Computed values

| compound | space group | case | theory | result | experiment |
|---|---|---|---|---|---|
| HfFe<sub>4</sub>Pd | F-43m | +6.75% shear strain between [110] and [001] | GGA-PBEsol | average DOS within approximately ±0.2 eV of the Fermi level 1.002 states/eV per atom; spin polarization P close to the Fermi level -22.52 %; largest atomic spin magnetic moment 2.041 μB; elastic strain energy 20.18 meV per atom; shear stress σ<sub>s</sub> 7.518 GPa | - |
| Sc<sub>3</sub>Zn<sub>2</sub>Sn | P4/mmm | - | r²SCAN | D<sub>calc</sub> 5.378 g/cc; mean nearest-neighbour distance 2.914 Å; lattice parameter a 3.367 Å; c 10.47 Å; ⟨d⟩ from the Sn site to its 14 NNs 3.251 Å | - |
| CsH<sub>2</sub>N | P2<sub>1</sub>/m | - | TPSSh | calculated energy gap 3.21 eV | - |
| LaCuSi | P63/mmc | -1.5% uniaxial strain along [11-20] | r²SCAN | lattice parameter a 4.209 Å; c 8.433 Å; D<sub>calc</sub> 5.970 g/cc; mean nearest-neighbour distance 2.674 Å; smallest first-neighbour distance of lanthanum 3.198 Å; maximum first-shell La–neighbour separation r<sub>max</sub> 3.231 Å | unstrained LaCuSi (P63/mmc): a = 4.265, c = 8.154 Å (diffraction) |
| Ti<sub>2</sub>FeCoAl<sub>8</sub> | I4/mmm | on the lattice of Mn2FeCoAl8 | GGA-PBEsol | average DOS within approximately ±0.4 eV of the Fermi level 0.496 states/eV per atom; spin polarization P close to the Fermi level 9.85 %; largest atomic spin magnetic moment 0.575 μB | - |
| AgSc<sub>2</sub>In | P4/mmm | - | PET-OMat-S (machine-learned potential) | softest optical mode frequency at q = 0 (negative if unstable) 23.28 cm-1 | - |
| Sc<sub>2</sub>IrAg | P4/mmm | - | MACE-MPA-0 (machine-learned potential) | Voigt–Reuss–Hill shear modulus 41.65 GPa; E<sub>VRH</sub> 110.3 GPa; C11 141.7 GPa; C12 83.12 GPa; C13 87.31 GPa; C33 144.0 GPa | - |
| In2Te | R-3m | - | r²SCAN+SOC | average volume per atom 31.2 Å3/atom | - |